First-principles data

At the HSE06 level, Rb2VSe2S (space group C2/m, #12) shows a calculated VBM–CBM gap of 2.00 eV.
At the r2SCAN level, Pt2PdSi (space group Cmcm, #63) shows a real part of the dielectric constant at a wavelength of 633 nm of -3.6 and an Im(ε) at 633 nm of 18.
At the r2SCAN level, Y2CoRuGa (space group Imm2, #44) shows a relative change in magnetic moment per unit volumetric strain, (dM/M)/(dV/V) of 2.37 and a bulk modulus (K) of 92.5 GPa.
At the r²SCAN+rVV10 level, Tl4Br3F2 (space group C2/m) shows a Tl 6s contribution to N(E_F) in states per eV per Tl atom of 0.36, a Tl 6p contribution to N(E_F) in states per eV per Tl atom of 0.034, a Br 4p contribution to N(E_F) in states per eV per Br atom of 0.66 and a F 2p contribution to N(E_F) in states per eV per F atom of 0.098.
At the r²SCAN+rVV10 level, rhombohedral P shows a mean atomic volume of 15.8 Å^3/atom. Experiment gives P (Cmce) a volume of 19.03 Å³/atom (293 K, diffraction).
According to r2SCAN, RuCuGa2 (space group P4/mmm) has an E_form of -0.23 eV/atom.
At the r2SCAN level, Sr2Rh4InAs3 (space group P-4m2, #115) shows a free-carrier plasma frequency of 3.33 eV, a root-mean-square Fermi velocity of 4.42 ×10⁵ m/s, an electrical resistivity times electron MFP of 20.9 ×10⁻¹⁶ Ω m², a lowest plasma frequency ω_p of 2.81 eV, a plasma frequency along the direction where it is highest of 3.57 eV and a ρ_0λ along the best axis of 17.9 ×10⁻¹⁶ Ω m².
According to r2SCAN, CsRb3I4 (space group Pm-3m) has a r2SCAN band gap without spin-orbit coupling of 4.47 eV.
At the r2SCAN level, MoNi4Pd3 (space group I4/mmm, #139) shows an unscreened Drude plasma frequency ħω_p of 3.72 eV, a lowest unscreened intraband plasma energy over electric-field directions of 3.37 eV, a plasmonic FOM (−Re ε/Im ε) at 633 nm of 0.38, a solar absorptivity of the opaque material of 28 %, a daylight transmission at 10 nm thickness of 12 % and a spectral width of the hyperbolic regime of 0.00 eV.
At the r2SCAN level, SrMgRhZn2 (space group P4/mmm) shows an interband imaginary permittivity ε″ at 0.5 eV of 4.5, an interband imaginary permittivity ε″ at 0.75 eV of 4.3, an interband imaginary permittivity ε″ at 1 eV of 9.6, an interband imaginary permittivity ε″ at 1.25 eV of 7.4, an interband imaginary permittivity ε″ at 1.5 eV of 6.4 and an interband imaginary permittivity ε″ at 2 eV of 10.
At the r2SCAN level, Sr2Ni3Ge5 (space group Ibam, #72) shows a resistivity × MFP, worst axis of 23.9 ×10⁻¹⁶ Ω m².
According to HSE06, CsTl2AcCl6 (space group R3) has a calculated direct band gap of 5.32 eV, a calculated band-gap energy (incl. SOC) of 4.74 eV and a calculated lowest direct bandgap including spin-orbit interaction of 4.95 eV.
At the r²SCAN+rVV10 level, TiTeSe4 (space group P2/m, #10) shows a m_h* (DOS) of 0.23 m_e, an effective valence band density of states (300 K) of 2.9e+18 cm⁻³ and a valence-band separation E_v1 − E_v2 of 0.55 eV.
According to r²SCAN+rVV10, Na2BiInSe4 (space group P2/m, #10) has a NN In–Se separation of 2.80 angstrom, a NN Bi–Se separation of 2.92 angstrom and a NN Na–Se separation of 2.95 angstrom.
According to r²SCAN+U, ZnNiP2O7 (space group P21/c, #14) has a modulus of rigidity (G) of 61.8 GPa, an elastic modulus of 160 GPa, a Poisson ratio (ν) of 0.30, a crystallographic density D_x of 4.16 g/cm^3, a bulk modulus (K) of 129 GPa and an elastic anisotropy index Aᵁ of 0.38.
According to r2SCAN, Ta3V3Ir2 (space group Pmm2) has an average Bader charge of Ta of 0.77 e, an average Bader charge of V of 0.81 e and an average Bader charge of Ir of -2.37 e.